According to HSE06@PBE, c-boron monoarsenide has a calculated minimum direct band gap of 4.098 eV. Experiment gives BAs (F-43m) a smallest direct gap of 4.12 eV (298 K, ellipsometry).

At the revPBE+D3(BJ) level, CaCdF4 (calcium cadmium fluoride) (space group P4/mmm, #123) shows a calculated minimum direct band gap of 4.381 eV.

At the GGA-PBE level, TiGeO4(010) surface (space group Cmmm, #65) (film thickness 16.3 Å) shows a calculated minimum direct band gap of 1.044 eV.

According to GGA-PBE, L21 AlFe2Nb has a calculated minimum direct band gap of 0.312 eV.

At the HSE06@PBE level, a 2D sheet of In2GaSe3 (indium gallium selenide) (space group Cm, #8) (2L) shows a calculated minimum direct band gap of 1.721 eV.

At the HSE06@PBE level, GeSnO4(010) surface (space group Cmmm, #65) (film thickness 6.6 Å) shows a calculated minimum direct band gap of 2.881 eV.

At the PBE+D4 level, a film with its surfaces parallel to the (11-20) planes of Al4PAs2Sb (slab thickness of about 8 Å, indexed in the ordered cell, Sb atoms nearest the surface replaced with N) shows a calculated minimum direct band gap of 1.333 eV.

At the HSE06@PBE level, a (10-10) slab of InGa5N6 (indium gallium nitride) (space group P31m, #157) (film thickness 4.9 Å) shows a calculated minimum direct band gap of 2.336 eV.

At the GGA-PBEsol level, t-zirconium oxide(101) surface (film thickness 8.8 Å) shows a calculated minimum direct band gap of 3.816 eV. Experimentally, ZrO2 (tetragonal, P42/nmc) has a smallest direct gap of 5.87 eV (film, nanostructure, 5 nm layers in Al2O3 nanolaminate, Al2O3 absorption subtracted, optical transmission and reflection).

At the GGA-PBEsol level, zinc-blende tin monocarbide (space group F-43m, #216) shows a calculated minimum direct band gap of 0.777 eV.

According to HSE06@PBE, yttrium orthoniobate (space group P2/c, #13) has a calculated minimum direct band gap of 5.792 eV. In the lab, YNbO4 (C2/c) shows an optical gap of 4.1 eV (absorbance spectrum).

According to LDA, PtTiSiGe(100) surface (space group Pmn21, #31) (film thickness 3.7 Å) (remark: doubtful: the gap is so narrow that the bands may be crossed or inverted) has a calculated minimum direct band gap of 0.137 eV.

At the GLLB-SC level, In2TeSe (space group Cm) shows a calculated minimum direct band gap of 0.599 eV.

According to GLLB-SC, a sheet of InGaSeTe (space group Cm) (2 layers) has a calculated minimum direct band gap of 1.641 eV.

At the HSE06@PBE level, a (11-20) slab of MgZnO2 (magnesium zinc oxide) (space group P-6m2, #187) (film thickness 5.2 Å) shows a calculated minimum direct band gap of 3.976 eV. As measured, MgZnO2 (alloy, P63mc) has a band gap of 4.5 eV (film).

According to HSE, a (11-20) slab of CdHgZnSe3 (cadmium mercury zinc selenide) (space group P3m1, #156) (film thickness 4.3 Å) has a calculated minimum direct band gap of 2.549 eV.

According to HSE06@PBE, hexagonal zinc(II) sulfide(10-10) surface (film thickness 6.6 Å) has a calculated minimum direct band gap of 3.581 eV. Experimentally, bulk ZnS (2H, P63mc) has a band gap of 3.91 eV (2 K, gap at Gamma).

At the LAK level, a (010) slab of In2AlP3 (indium aluminum phosphide) (space group Imm2, #44) (film thickness 18.2 Å) shows a calculated minimum direct band gap of 2.255 eV.

According to HSE06@PBE, Ge2BiSbTe5(010) surface (space group Cm, #8) (film thickness 12.1 Å) has a calculated minimum direct band gap of 1.018 eV.

At the PBE+D3(BJ) level, MoSTe (space group R3m) shows a calculated minimum direct band gap of 1.504 eV.

At the GGA-PBEsol level, LiNO2(100) surface (space group Imm2, #44) (film thickness 9.9 Å) shows a calculated minimum direct band gap of 2.671 eV.

According to HSE, alpha-disodium disulfide(10-10) surface (film thickness 4.4 Å) has a calculated minimum direct band gap of 2.450 eV.

According to LDA, LiBSe2 (space group P3m1) (remark: doubtful: the gap is so narrow that the bands may be crossed or inverted) has a calculated minimum direct band gap of 0.064 eV.

According to rev-vdW-DF2, baddeleyite titania(100) surface (film thickness 14.1 Å) has a calculated minimum direct band gap of 2.240 eV. Experimentally, bulk TiO2 (anatase, I41/amd) has a smallest direct gap of 3.98 eV (experiment quoted from earlier work).